In experiments on CoP (Pnma), the formation enthalpy is -34 kcal/mol (298 K). GGA-PBE gives orthorhombic CoP (Pnma) an E_form of -0.60 eV/atom. PBEsol+DMFT at 600 K with a fixed double counting, paramagnetic gives hexagonal Lu2Ni12P7 (P-6) a DMFT spectral gap in the paramagnetic state of 0.0 eV, a mass enhancement m*/m from DFT+DMFT of 1.3, a Sommerfeld constant per formula unit calculated within DMFT of 28.7 mJ/(mol K²), a maximum root-mean-square z component of the instantaneous local moment in DMFT of 1.01 μB and a largest screened local moment along one axis from paramagnetic DMFT of 0.1 μB. r²SCAN predicts that orthorhombic NaBiCu2O4 (Cmcm) has a maximum on-site magnetic moment of 0.50 μB, a μ_0M of 0.00 T and a FM stabilisation energy against the most favourable competing order of -85 meV per magnetic atom. r2SCAN+rVV10 predicts that tetragonal Ta16PdSe2 (I4/mmm) (nonmagnetic calculation) has a density of 15.32 g/cc, a cohesive energy of 7.74 eV/atom and a N(E_F) of 0.824 per eV per atom. r²SCAN predicts that Li8Pb2Bi (R-3m) has a calculated band gap of 0.00 eV. r2SCAN+rVV10 gives tetragonal HgAuI3 (I-42d) (nonmagnetic calculation) a V/N of 38.2 Å³ per atom. r²SCAN predicts that orthorhombic VReB2 (Amm2) has a density of 11.43 g/cc, a cohesive energy of 6.77 eV/atom and a N(E_F) of 0.48 per eV per atom. r²SCAN gives tetragonal MoGeSi (P4/nmm) a net magnetic moment μ of 0.00 μ_B/atom. HSEsol gives tetragonal AlBAs2 (I-42d) a net magnetic moment μ of 0.00 μ_B/atom. r2SCAN+D4 gives orthorhombic Zn2TeCl2 (P2_12_12_1) a density of 4.25 g/cc and a signed distance to the hull of all other phases (positive above) of 26 meV per atom. HSE gives cubic ordered Mg0.75Zn0.25O (Pm-3m) a calculated band gap of 4.21 eV. r2SCAN+rVV10 predicts that monoclinic LaYH4Cl2 (Pm) has a V/N of 15.9 Å³ per atom. HSE gives tetragonal TlLuF4 (I4/mcm) a calculated band gap of 4.02 eV. r²SCAN predicts that Li5Sn (Cmcm) has a density of 2.37 g/cc, a cohesive energy of 2.18 eV/atom and a N(E_F) of 0.33 per eV per atom. Experimentally, Y2Cu2O5 (Pna21) has a formation enthalpy of -2210 kJ/mol, or -2.545 eV/atom (powder, 298.15 K). r²SCAN gives Y2Cu2O5 (Pna21) an E_form of -2.46 eV/atom. r²SCAN gives cubic LiBa2In (Fm-3m) a V/N of 39.9 Å³ per atom. r²SCAN predicts that rhombohedral PdF4 (R3) has an E_form of -1.29 eV/atom. r2SCAN+rVV10 predicts that orthorhombic RbCdAuSe2 (Cmme) has an E_form of -0.79 eV/atom. Experiment gives Cs2NaCrF6 (R-3m) a volume of 17.06 Å³/atom (diffraction). r²SCAN predicts that hexagonal elpasolite Cs2NaCrF6 has a V/N of 16.9 Å³ per atom. r2SCAN+U gives tetragonal NaV2F6 (P4/nbm) a V/N of 13.3 Å³ per atom. r²SCAN predicts that monoclinic Mg3AlN3 (P2/m) has a calculated band gap of 2.60 eV. r²SCAN gives trigonal CaMg3Cd2P4 (P-3m1) a density of 3.67 g/cc, a signed distance to the hull of all other phases (positive above) of 13 meV per atom and a cohesive energy of 3.05 eV/atom. GGA-PBE predicts that hexagonal LiSrBi (P6_3/mmc) has an E_form of -0.84 eV/atom. G0W0 from r2SCAN (with r2SCAN's spin-orbit coupling added) gives cubic RbAuF4 (Pm-3m) a calculated spin-orbit-corrected G0W0 minimum direct gap of 7.76 eV and a calculated energy of the minimum direct gap above E_g in G₀W₀ with SO coupling of 0.00 eV. r²SCAN gives CoFe2Se4 (P2/c) a net magnetic moment μ of 0.00 μ_B/atom. When PbO2 (P42/mnm) is measured, the bulk modulus is 170 GPa. r2SCAN+rVV10 gives PbO2 (R-3m) a bulk modulus B_0 of 85 GPa. r²SCAN gives tetragonal GdZr4C5 (P4/nmm) a bulk modulus B_0 of 188 GPa. r2SCAN+U gives orthorhombic CrNb2O6 (Cmmm) a density of 4.61 g/cc and a signed distance to the hull of all other phases (positive above) of 148 meV per atom. r2SCAN+rVV10 gives tetragonal LiAu2P (I4_1/amd) an E_form of -0.39 eV/atom. Experimentally, YCo2 (Fd-3m) has a volume of 15.65 Å³/atom (diffraction). r²SCAN predicts that cubic Laves phase YCo2 has a V/N of 15.4 Å³ per atom. r²SCAN predicts that monoclinic KRuF4 (P2_1/c) (remark: the magnetic order is undecided) has a net magnetic moment μ of 0.17 μ_B/atom. HSE predicts that orthorhombic SiHF3 (Cmc2_1) has a calculated band gap of 10.13 eV.